Crystal & Symmetry & Functional & Result & experiment \\
\hline
PdAu2F6 & P-1 & hybrid DFT (HSE06) & calculated min. direct gap 1.95 eV; calculated band gap in the presence of spin-orbit coupling 1.91 eV; calculated spin-orbit-corrected direct band-gap energy 2.01 eV & - \\
MgZrSe3 & P2_1/m & r²SCAN+rVV10 & calculated min. direct gap 0.83 eV & - \\
Li3As11 & Cm & hybrid DFT (HSE06) & calculated min. direct gap 1.62 eV; calculated band gap in the presence of spin-orbit coupling 1.17 eV & - \\
BiPoBr & P3m1 & hybrid DFT (HSE06) & calculated min. direct gap 1.17 eV; calculated band gap in the presence of spin-orbit coupling 0.00 eV & - \\
TaVCo2Ge2 & Pm & hybrid DFT (HSE06) & calculated min. direct gap 1.70 eV; calculated band gap in the presence of spin-orbit coupling 1.53 eV; calculated spin-orbit-corrected direct band-gap energy 1.67 eV & - \\
Ta3V(PO4)6 & P1 & hybrid DFT (HSE06) & calculated min. direct gap 3.41 eV; calculated band gap in the presence of spin-orbit coupling 3.40 eV & - \\
K3Ce2PuSe6 & C2/m & hybrid DFT (HSE06) & calculated min. direct gap 2.83 eV & - \\
CoRhTiSe4 & Cm & hybrid DFT (HSE06) & calculated min. direct gap 0.77 eV & - \\
Np3Se5 & Pnma & hybrid DFT (HSE06) & calculated min. direct gap 1.09 eV & - \\
Ba2BiTcO6 & I4/m & hybrid DFT (HSE06) & calculated min. direct gap 1.20 eV & - \\
LiBeSb & P6_3mc & hybrid DFT (HSE06) & calculated min. direct gap 1.77 eV; calculated band gap in the presence of spin-orbit coupling 1.13 eV; calculated spin-orbit-corrected direct band-gap energy 1.56 eV & - \\
LiCd2InSe4 & Cm & hybrid DFT (HSE06) & calculated min. direct gap 1.70 eV; calculated band gap in the presence of spin-orbit coupling 1.61 eV & - \\
Ag2UV2Se6 & C2/m & DFT (r2SCAN) & calculated min. direct gap 0.41 eV; calculated band gap in the presence of spin-orbit coupling 0.31 eV & - \\
BaEuCu2S2F2 & P4mm & hybrid DFT (HSE06) & calculated min. direct gap 2.32 eV & - \\
KY(SeO4)2 & C2/m & hybrid DFT (HSE06) & calculated min. direct gap 6.17 eV; calculated band gap in the presence of spin-orbit coupling 6.09 eV & - \\
MgZn3Te4 & I-42m & r²SCAN+rVV10 & calculated min. direct gap 2.01 eV; calculated band gap in the presence of spin-orbit coupling 1.74 eV & MgZn3Te4 (alloy, F-43m): band gap = 2.4 eV (UV-vis-NIR transmittance) \\